HfMoS₄ (Cm) / DFT-LDA / enthalpy of formation -1.19 eV/atom
In₂GaAlO₆ (Cm), -1% isotropic strain within the (001) plane / DFT (PBEsol) / largest In–ligand distance in the first coordination shell 2.339 Å / out-of-plane strain normal to (001) 0.933 %
NbWCN (P3m1), +1.5% biaxial strain in the (0001) plane / DFT (PBE) / length of lattice vector a 2.986 Å / cell parameter along the c axis 5.732 Å / density 11.36 g cm⁻³ / mean nearest-neighbour (NN) spacing 2.218 Å / shortest Nb–X distance (X in the first shell) 2.283 Å / largest Nb–ligand distance in the first coordination shell 2.286 Å
Pt2TeSe3 (P2/m) / r2SCAN meta-GGA (remark: doubtful) / density of electronic states g(E) within roughly 0.4 eV on either side of the Fermi level 0.234 states/eV per atom
TiGeN2O (Cm) / DFT (PBEsol) / volume per atom 14.1 A^3/atom
CdMnTe₂ (R3m) / DFT (PBE) (remark: not the ground state) / largest on-site spin moment 4.199 Bohr magnetons / total-energy difference E − E_Pmn21 -0.58 meV atom⁻¹
layered lithium niobite, +0.5% isotropic strain within the (11-20) plane / HSE06@PBE / calculated smallest direct gap 2.369 eV
TaNbAl₆ (C2/m), ordered, space group C2/m, 50% unlike pairs / DFT (PBEsol) / volume per atom 15.6 A^3/atom
half-Heusler YPdBi (F-43m) / DFT (PBE) / lowest zone-center optical phonon frequency (negative if imaginary) 122.3 cm-1
Al₃NP₂ (I-4m2) / PW91 / m_e* 0.22 mₑ
Na2Ni2O3 (P21/c) / PBE+U / length of lattice vector a 5.837 Å / lattice parameter b 5.794 Å / cell parameter along the c axis 6.142 Å / lattice angle β of the conventional cell 119.6 °
Zr3Nb2N5 (R-3m) / r2SCAN+rVV10 / density of electronic states g(E) within roughly 0.2 eV on either side of the Fermi level 0.368 states/eV per atom
SrTiO3 (Amm2), +3% uniaxial strain along [001] / DFT (PBE) / volume per atom 12.6 A^3/atom; vs expt.: unstrained SrTiO3 (Pm-3m): volume = 11.85 Å³/atom (diffraction)
ScInN2 (R-3m) / optB88-vdW / lowest zone-center optical phonon frequency (negative if imaginary) 130.9 cm-1
SnSiGe₂ (Pm), +2% [001] uniaxial strain / PET-OMAD-S (machine-learned potential) / volume per atom 24.8 A^3/atom
GaBP₂ (R3m), -0.8% isotropic strain within the (0001) plane / DFT (PBE) / out-of-plane strain normal to (0001) 0.266 %
WMo3N4 (P-3m1) / DFT (PBE) / volume per atom 10.1 A^3/atom
InAl3P2As2 (R3m), -0.75% biaxial strain in the (0001) plane / GFN1-xTB (tight binding) / ΔE vs. the undeformed cell 1.054 meV atom⁻¹ / average of the two in-plane principal stresses (tension taken as positive) -0.996 GPa
6H-carborundum, initial space group P63mc, form 2 / DFT (PBEsol) / lowest zone-center optical phonon frequency (negative if imaginary) 139.7 cm-1 / average electronic part of the relative permittivity 7.196 / n_avg (long-wavelength limit, mean over directions) 2.683 / birefringence (n_e − n_o) 0.048; vs expt.: electronic permittivity = 6.52 (6H), refractive index = 2.7 (6H), size of the birefringence = 0.043 (6-layer polytype, at 589 nm, Thibault's sodium-light value)
ZrPtSi (Pnma), +3% isotropic strain within the (001) plane / DFT (PBEsol) / volume per atom 16.7 A^3/atom; vs expt.: unstrained ZrPtSi (Pnma): volume = 16.17 Å³/atom (295 K, diffraction)
molybdenum(IV) selenide, two-dimensional crystal, -2.4% in-plane uniaxial strain perpendicular to the shortest lattice vector / PET-OMat-S (machine-learned potential) / lowest zone-center optical phonon frequency (negative if imaginary) 162.3 cm-1
LaSc₂LuO₆ (R3) / DFT (PBE) / m_e* 1.47 mₑ
La2NiGaSb4 (P-4m2) / DFT (PBE) / density of electronic states g(E) within roughly 0.2 eV on either side of the Fermi level 0.402 states/eV per atom
LiCuS (P-42m) / r2SCAN meta-GGA / hole conductivity effective mass (directional harmonic mean) 0.470 mₑ / Hill shear modulus 36.63 GPa / E_Hill 93.80 GPa / highest phonon frequency at q = 0 for the cell used in the calculation 454.3 cm-1 / energy per atom referenced to the F-43m atomic arrangement 15.38 meV atom⁻¹
Hg₆SeSTe₄ (C222) / Stillinger-Weber (force field) (remark: without LO-TO splitting) / highest Γ-point phonon frequency 319 cm-1
α-caesium chloride, -0.75% isotropic strain within the (111) plane / revPBE / calculated band gap E_g 5.46 eV; vs expt.: unstrained CsCl (Pm-3m): band gap = 8.3 eV
Cd₃SbAs (Cmme), under an applied pressure of 4.5 GPa / DFT (PBEsol) / volume per atom 24.6 A^3/atom
Cu₄Mn₄PAs₃ (Amm2), -2% isotropic strain within the (001) plane / DFT (PBEsol) (remark: not the ground state) / cell parameter along the c axis 12.84 Å / density 7.974 g cm⁻³ / mean nearest-neighbour (NN) spacing 2.354 Å
rutile vanadium(IV) oxide, +0.75% isotropic strain within the (110) plane / DFT (PBEsol) / magnetic moment 0.33 μB/atom
HfTi3O8 (Immm), +3.6% biaxial strain in the (001) plane, other dimensions held / r2SCAN meta-GGA (remark: doubtful) / m_e* 1.20 mₑ
2H-MoTe2 (P63/mmc), +3.6% uniaxial strain along [1-100], other dimensions held / DFT-LDA / hole conductivity effective mass (directional harmonic mean) 1.294 mₑ / ΔE vs. the undeformed cell 12.21 meV atom⁻¹ / σ (uniaxial, tension positive) 4.433 GPa
alpha-tungsten hemicarbide (P-3m1), +1.6% isotropic strain within the (0001) plane / DFT (PBEsol) / volume per atom 12.5 A^3/atom